First-principles data

At the LDA level, beta-HgS shows a bulk modulus of 67 GPa. As measured, HgS (α (cinnabar), P3121) has a bulk modulus of 19.4 GPa (298 K).
At the GGA-PBE level, Nb shows a bulk modulus of 167 GPa. Experiment gives Nb (Im-3m) a bulk modulus of 170 GPa.
According to MACE-MPA-0 (machine-learned potential), Al7Pt [No. 47] has a bulk modulus of 103 GPa.
According to PET-OMat-S (machine-learned potential), WMoO6 [Fm-3m] has a bulk modulus of 205 GPa.
According to GFN1-xTB (tight binding), Co3PtSi4 [No. 146] has a bulk modulus of 146 GPa.
At the SevenNet-l3i5 (machine-learned potential) level, SnCdO3 [No. 155] shows a bulk modulus of 138 GPa. Experimentally, SnCdO3 (phase not stated) has a bulk modulus of 185 GPa.
According to PET-OMat-S+D3(BJ) (machine-learned potential), ordered Mg0.5Zn0.5Se [No. 166] (remark: doubtful: the cell is unstable against strain in DFT) has a bulk modulus of 78 GPa.
At the PET-OMAD-S (machine-learned potential) level, ZnAgPt6 [No. 123] shows a bulk modulus of 223 GPa.